Simulation summary

vanadium(IV) telluride [P6$_{3}$mc], pressure: 1 GPa; rev-vdW-DF2; a-axis lattice constant: 3.568 Å; c: 13.26 Å; volumetric mass density: 6.954 g cm⁻³; nearest-neighbor distance averaged over all atoms: 2.685 Å; minimum first-shell coordination distance d$_{min}$ of Te: 2.683 Å; longest Te–X distance (X = first-shell neighbor): 2.689 Å
Rb2MgF2I2 [I4/mmm]; DFT-PBEsol; average electron effective mass: 0.36 m_e
SrSbO3 [C2/m], on the lattice of SrBiO3; HSE06+BSE; median energy of optical excitations: 5.237 eV
β-barium metaborate, +2% strain along the [0001] axis, no transverse cell relaxation; DFT-r2SCAN; total energy per atom referenced to zero strain: 0.904 meV/atom; σ$_{uniaxial}$ (tensile > 0): 1.014 GPa
AlIn$_{3}$ScTe$_{6}$Y [C2], C2 ordering, 47% unlike pairs; BEEF-vdW (remark: doubtful: it includes the strain energy of another functional's geometry); formation enthalpy: -0.68 eV per atom
Ag$_{9}$Cu [C2/m], pressure: 8 GPa; EAM (force field); average volume per atom: 15.6 A^3/atom
D022 NbPd$_{3}$ [I4/mmm]; DFT (LDA); electronic DOS in a window of about ±0.2 eV centered on the Fermi energy: 0.456 states/eV per atom; mean magnitude of the group velocity on the Fermi surface: 4.669 10⁵ m/s
GaIn$_{3}$Mg$_{2}$O$_{8}$ [R-3m]; SevenNet-0 (machine-learned potential); bulk elastic modulus: 135 GPa
Hf$_{2}$Se$_{8}$VZr [C2/m]; DFT-HSE06; largest atomic spin magnetic moment: 1.762 Bohr magnetons
Al$_{2}$Co$_{4}$CuRh [Cmmm]; DFT-r2SCAN; net spin moment: 0.83 μB per atom
C$_{8}$H$_{7}$BrO$_{2}$ [P-1], pressure: 4 GPa; r2SCAN+D4 (remark: doubtful); orientationally averaged effective hole mass (harmonic average): 2.102 m_e
potassium sulfhydrate [Pmm2]; r2SCAN+D3(BJ); average electron effective mass: 0.48 m_e
BiGeIn [Cm]; DFT-r2SCAN; bulk elastic modulus: 35 GPa
WSSe [Pm], +1.5% uniaxial strain along [001]; r2SCAN+D3(BJ); average electron effective mass: 0.49 m_e
Mo$_{6}$W [I4/mmm]; DFT-r2SCAN (remark: doubtful); electronic DOS in a window of about ±0.2 eV centered on the Fermi energy: 0.509 states/eV per atom
AsC$_{2}$SnTa$_{4}$ [P-6m2]; DFT-r2SCAN; electronic DOS in a window of about ±0.2 eV centered on the Fermi energy: 0.377 states/eV per atom
InCuSb [F-43m]; SevenNet-0 (machine-learned potential); polycrystalline P-wave velocity: 3.055 km s⁻¹; shear sound speed (polycrystalline): 0.957 km s⁻¹; Debye temperature Θ$_{D}$ from the average sound velocity: 114.7 K
perovskite barium metastannate; DFT-PBEsol; calculated VBM–CBM gap: 0.82 eV [expt.: band gap 2.95 eV (cubic perovskite, single crystal, optical transmission)]
C$_{4}$H$_{21}$NO$_{6}$ [P2$_{1}$/m]; TASK (remark: doubtful); orientationally averaged effective hole mass (harmonic average): 6.288 m_e
COSe [R3m]; HSE06+D3; calculated smallest direct gap: 5.460 eV
Co$_{6}$Fe$_{5}$Pb [Immm], at the lattice parameters of Fe$_{5}$Co$_{6}$Ga; DFT-PBEsol; electronic DOS in a window of about ±0.4 eV centered on the Fermi energy: 0.959 states/eV per atom; near-E$_{F}$ spin polarization: -61.05 %; largest atomic spin magnetic moment: 2.701 Bohr magnetons
Mg$_{3}$Se$_{5}$TeZn$_{3}$ [P3m1]; DFT-HSE06; calculated smallest direct gap: 1.864 eV; median energy of optical excitations: 6.486 eV
Ca4SiGe3 [Cm]; DFT-r2SCAN; average volume per atom: 24.4 A^3/atom
Ga$_{5}$IrZr [P4/mmm]; DFT-r2SCAN; electronic DOS in a window of about ±0.2 eV centered on the Fermi energy: 0.340 states/eV per atom
rhombohedral diindium trioxide, uniaxial strain ∥ [1-100]: -1.5%; DFT-r2SCAN; calculated smallest direct gap: 1.797 eV [expt.: unstrained In2O3 (cubic, Ia-3): band gap 2.8 eV]
Al4ZrHfO10 [Amm2]; DFT-PBEsol; formation enthalpy: -3.15 eV per atom
Zn4SSe2Te [P-4m2]; MACE-MPA-0+D3(BJ) (machine-learned potential); formation enthalpy: -0.63 eV per atom
CHfSiW [R3m], pressure: 20 GPa; rSCAN; calculated VBM–CBM gap: 0.00 eV
Zr4In2AlGa [Cmmm], -2% biaxial strain in the (001) plane; DFT-HSE06; average volume per atom: 19.9 A^3/atom
bismuth monosulfide [C2/m]; rVV10; average volume per atom: 28.4 A^3/atom
RuPtCoAl3 [P4mm], -1.5% biaxial strain in the (001) plane; DFT-PBEsol; net spin moment: 0.03 μB per atom
Hf$_{3}$PtSe$_{8}$ [P-3m1], -3% (0001) biaxial strain; r2SCAN+D3(BJ); out-of-plane strain normal to (0001): 1.879 %